Q: What does r2SCAN+rVV10 give for CdSn4Se5 in P3m1?
A: The cell volume per atom is 27.9 Å3/atom.

Q: What does r2SCAN give for Ti4Ga2C3 in P-3m1?
A: The cell volume per atom is 12.6 Å3/atom.

Q: What does r2SCAN give for K3PdH3 in P4_2/mnm?
A: The cell volume per atom is 21.1 Å3/atom.
In experiments on it, the volume is 21.54 Å³/atom (diffraction).

Task: estimate the r2SCAN result for Ba2B2O5 in Pbcn.
Answer: cell volume per atom 13.8 Å3/atom

Q: What does r2SCAN+U give for CuCoO2 in P6_3/mmc?
A: The cell volume per atom is 9.8 Å3/atom.
Experiment gives CuCoO2 (R-3m) a volume of 10.05 Å³/atom (diffraction).

Q: What does r2SCAN give for SrZr2CN2 in R-3m?
A: The cell volume per atom is 14.0 Å3/atom.

Q: What does r2SCAN give for VO2F in Cc?
A: The cell volume per atom is 12.2 Å3/atom.

Task: estimate the r2SCAN result for Co5Pt6Si in P-3m1.
Answer: cell volume per atom 13.5 Å3/atom

Task: estimate the vdW-DF-cx result for TaN2H2 in R-3m.
Answer: cell volume per atom 8.6 Å3/atom

Task: estimate the r2SCAN result for ThPd5Ga2 in I4/mmm.
Answer: cell volume per atom 16.5 Å3/atom

Task: estimate the r2SCAN result for CaF2 in Pnma.
Answer: cell volume per atom 12.3 Å3/atom
In the lab, CaF2 (Fm-3m) shows a volume of 13.50 Å³/atom (100 K, diffraction).

Q: What does r2SCAN+rVV10 give for CsTaMoSe2S2 in Pmm2?
A: The cell volume per atom is 24.6 Å3/atom.

Q: What does r2SCAN give for ZnAl2As2Te in Cmc21?
A: The cell volume per atom is 24.7 Å3/atom.

Q: What does r2SCAN+rVV10 give for Na2SiTeSe2 in Cmc2_1?
A: The cell volume per atom is 30.2 Å3/atom.

Q: What does r2SCAN+rVV10 give for Ca3Sn2Se2S3 in I4/mmm?
A: The cell volume per atom is 24.7 Å3/atom.

Task: estimate the r2SCAN+rVV10 result for ordered Mg0.75Zn0.25Sc2Se4 in P-4m2.
Answer: cell volume per atom 24.4 Å3/atom

Q: What does r2SCAN+rVV10 give for W8SnBi in I4mm?
A: The cell volume per atom is 18.5 Å3/atom.

Q: What does r2SCAN+rVV10 give for W3F16 in P-1?
A: The cell volume per atom is 13.4 Å3/atom.

Task: estimate the HSE06 result for RbLiO in P2_1/m.
Answer: cell volume per atom 18.0 Å3/atom
As measured, RbLiO (Pnma) has a volume of 17.11 Å³/atom (diffraction).

Task: estimate the r2SCAN result for Li2Ge3Te2O13 in P-3.
Answer: cell volume per atom 11.5 Å3/atom

Q: What does r2SCAN+rVV10 give for Hg3ZnTe4 in I-42m?
A: The cell volume per atom is 33.0 Å3/atom.

Task: estimate the r2SCAN result for Ca2Pd in P-62m.
Answer: cell volume per atom 26.9 Å3/atom

Task: estimate the r2SCAN+U+rVV10 result for Pb2Ti5O12 in P21/m.
Answer: cell volume per atom 20.0 Å3/atom

Task: estimate the r2SCAN+rVV10 result for LiInF4 in Pbcn.
Answer: cell volume per atom 11.3 Å3/atom
In experiments on it, the volume is 11.54 Å³/atom (diffraction).

Q: What does r2SCAN+rVV10 give for Si2OCl6 in C2/c?
A: The cell volume per atom is 26.8 Å3/atom.

Q: What does r2SCAN give for ScHf6TiN10 in Cm?
A: The cell volume per atom is 11.7 Å3/atom.

Task: estimate the r2SCAN+rVV10 result for YBi2ScO8 in P2/c.
Answer: cell volume per atom 13.0 Å3/atom

Task: estimate the r2SCAN result for Tl2SiO3 in P4/n.
Answer: cell volume per atom 21.4 Å3/atom

Q: What does r2SCAN give for RuOF2 in C2/c?
A: The cell volume per atom is 12.4 Å3/atom.

Task: estimate the r2SCAN+rVV10 result for Al3SbP2 in P-4m2.
Answer: cell volume per atom 23.0 Å3/atom

Task: estimate the r2SCAN+D4 result for CuPtTe in P-3m1.
Answer: cell volume per atom 18.9 Å3/atom

Task: estimate the r2SCAN result for NaTi2O3 in P-3m1.
Answer: cell volume per atom 10.4 Å3/atom